| compound | symmetry | case | theory | remark | result | measured |
|---|---|---|---|---|---|---|
| tetragonal In₄NAs₂Sb | I-4 | - | r2SCAN | - | formation energy -0.2 eV/atom | - |
| monoclinic Ba₂SrPbTe₂S₂ | P2/m | - | vdW-DF-cx | - | volume 35 Å³/atom | - |
| orthorhombic Ga₂Al₂P₃Sb | Cmm2 | - | PBEsol | - | hole mass (harmonic mean over directions) 0.212 m_e; shear modulus (Hill average) 42.36 GPa; Young's modulus (Hill average) 106.9 GPa; highest zone-centre vibration of the computed cell 409.4 cm⁻¹; Poisson's ratio (Hill average) 0.262; Vickers hardness (empirical estimate) 6.396 GPa | - |
| orthorhombic InGa₄N₅ | Imm2 | - | PET-OMat-S (machine-learned potential) | - | lowest optical phonon at the zone centre (negative if imaginary) 101.6 cm⁻¹; mean lattice thermal conductivity at 300 K 71.25 W/(m K); mean lattice thermal conductivity at 300 K with a single isotope of each element 82.09 W/(m K) | InGa4N5 (alloy, P63mc): thermal conductivity = 4.7 W/(m K) (film, doped, 125 nm, along c, 295 K, time-domain thermoreflectance) |
| orthorhombic Sc₄SnSiO₄ | Cmmm | - | r2SCAN | - | density of states within about 0.4 eV of the Fermi level 0.172 states/eV per atom; highest zone-centre vibration of the computed cell 710.3 cm⁻¹ | - |
| tetragonal Ca₆MgCd₃Ga₂ | I4mm | - | SevenNet-0 (machine-learned potential) | without LO-TO splitting | highest zone-center phonon 166 cm-1 | - |
| tetragonal PoGa₂Se₄ | I4/m | - | r2SCAN+D3(BJ) | - | formation energy -0.5 eV/atom | - |
| cubic Ba₂SrSeO₆ | Fm-3m | - | r2SCAN | - | calculated smallest direct gap 3.323 eV | - |
| A15 tungsten | - | - | EAM (force field) | - | lowest optical phonon at the zone centre (negative if imaginary) 91.38 cm⁻¹ | - |
| SrCaHf3O8 | Cm | - | r2SCAN+D3(BJ)-ATM | doubtful: it includes the strain energy of another functional's geometry | formation energy -3.6 eV/atom | - |
| orthorhombic PbSi₃CGe₃ | Pmm2 | +3.6% biaxial strain in (100), no Poisson relaxation | vdW-DF3-opt2 | - | density of states within about 0.2 eV of the Fermi level 0.048 states/eV per atom; energy relative to the unstrained cell 28.23 meV/atom; mean in-plane stress, positive in tension 5.585 GPa | - |
| tetragonal Al₂AsBi | I-42d | - | HSE06 | - | calculated smallest direct gap 1.320 eV | - |
| HgMoO4 | C2/c | - | DD-RSH-CAM | - | calculated smallest direct gap 4.792 eV | - |
| rhombohedral Sn₃SiO₈ | R-3 | - | PBEsol | doubtful: two programs disagree under PBEsol | mean lattice thermal conductivity at 300 K 6.716 W/(m K); lattice thermal conductivity across the c axis at 300 K 6.463 W/(m K); lattice thermal conductivity along the c axis at 300 K 7.220 W/(m K); mean lattice thermal conductivity at 300 K with a single isotope of each element 6.839 W/(m K) | - |
| hexagonal Ca₂Zn₂SiAs | P-6m2 | - | SG4 | - | density of states within about 0.2 eV of the Fermi level 0.538 states/eV per atom | - |
| trigonal Mg₂Hg₃Zn₃Te₈ | P3m1 | - | r2SCAN | - | density 5.970 g/cm³; mean distance to the nearest neighbour 2.738 Å; lattice constant a 4.496 Å; lattice constant c 29.67 Å; mean distance from the Te site to its 4 nearest neighbours 2.764 Å | - |
| orthorhombic CaCu₂O₃ | Pmmn | - | optB88-vdW | - | formation energy -1.6 eV/atom | - |
| MgCu2SiS4 | I-42m | +2.25% biaxial strain in the (001) plane, other dimensions held | LDA | - | calculated smallest direct gap 1.494 eV | unstrained MgCu2SiS4 (Pmn21): band gap = 3.2 eV (powder, UV/Vis/NIR diffuse reflectance) |
| tetragonal Mg₄NiCu | I422 | - | PET-OMat-S (machine-learned potential) | without LO-TO splitting | highest zone-center phonon 272 cm-1 | - |
| Cd2La3In | P4/mmm | - | SevenNet-0 (machine-learned potential) | - | lowest optical phonon at the zone centre (negative if imaginary) 34.74 cm⁻¹ | - |
| tetragonal SrNbNO₂ | P4mm | - | HSE06 | - | formation energy -2.4 eV/atom | - |
| tetragonal InAlPBi | P-4m2 | - | SG4 | - | lowest optical phonon at the zone centre (negative if imaginary) 25.82 cm⁻¹ | - |
| monoclinic stannous chloride | C2/m | - | r2SCAN+rVV10 | - | lowest optical phonon at the zone centre (negative if imaginary) -33.89 cm⁻¹ | - |
| monoclinic Au₅Ge | C2/m | - | r2SCAN | - | formation energy 0.1 eV/atom | - |